First-principles data

formula & symmetry & case & method & remark & result & measured \\
\hline
C11b WSi$_2$ & - & - & DFT-PBE & without LO-TO splitting & top zone-centre optical mode 439 cm-1 & WSi2 (I4/mmm): highest zone-centre phonon = 450 cm⁻¹ (film, Raman scattering) \\
Y$_4$As$_2$Se$_3$ & P$\bar{6}$m2, no. 187 & - & DFT-PBEsol & - & K$_0$ 61 GPa & - \\
GeSe & - & two-dimensional crystal, +3% uniaxial strain along a shortest lattice vector & DFT-PBEsol & - & in-plane lateral strain -1.920 % & - \\
Mo3IrO8 & R-3 & -2.4% biaxial strain in the (0001) plane & DFT (LDA) & - & net magnetic moment μ 0.24 μ_B/atom & - \\
B20 RuSi & - & - & DFT-HSE06 & doubtful: the step to a band edge, which was taken from another method's bands, may not hold here & calculated lowest direct bandgap 0.705 eV & band gap = 0.26 eV (electrical transport) \\
WSSe & P$\bar{6}$m2, no. 187 & - & PBE+D3(BJ) & - & calculated lowest direct bandgap 0.368 eV & WSSe (alloy, P63/mmc): optical gap = 1.77 eV (1 layer, micro-photoluminescence peak) \\
La2NiAl8 & P4/mmm & - & DFT-PBE & - & density ρ 4.173 g/cm³; mean NN distance 2.832 Å; a 4.368 Å; c-axis lattice parameter 11.52 Å; ⟨d⟩ from the Ni site to its 8 NNs 2.550 Å & - \\
MgZnO$_2$ & P4/mmm, no. 123 & +1.5% biaxial strain in the (001) plane & DFT-PBEsol & - & V/N 9.7 Å3/atom & - \\
TaTi3Si4 & Pmmm & - & r2SCAN+D3(BJ) & - & V/N 14.4 Å3/atom & - \\
LiCaAlF$_6$ & P$\bar{3}$1c, no. 163 & - & HSE06@PBE & - & calculated electronic band gap 10.16 eV & optical gap = 11.07 eV (VUV absorption edge at 112 nm) \\
In$_3$GaTe$_4$ & I422, no. 97 & +4.5% biaxial strain in the (001) plane, other dimensions held & DFT-PBE & - & calculated lowest direct bandgap 0.357 eV & - \\
La$_2$NiAlO$_6$ & C2/m, no. 12 & - & RPBE & - & net magnetic moment μ 0.10 μ_B/atom & - \\
Cu$_2$SSe & P$\bar{6}$m2, no. 187 & - & MACE-MPA-0 (machine-learned potential) & - & formation energy -0.14 eV atom⁻¹ & - \\
Ca$_2$SbVO$_6$ & P2$_1$/c, no. 14 & - & DFT-PBE & - & formation energy -2.37 eV atom⁻¹ & - \\
Ta$_2$Nb$_3$C$_5$ & R$\bar{3}$m, no. 166 & - & rev-vdW-DF2 & - & density of states within about 0.2 eV of the Fermi energy 0.373 states/eV per atom & - \\
polar orthorhombic HfO$_2$ & Pca2$_1$, no. 29 & +1% uniaxial strain along [100], other dimensions held & HSE06@PBE & - & calculated electronic band gap 6.24 eV & unstrained HfO2 (amorphous): band gap = 5.7 eV (electron energy loss spectroscopy) \\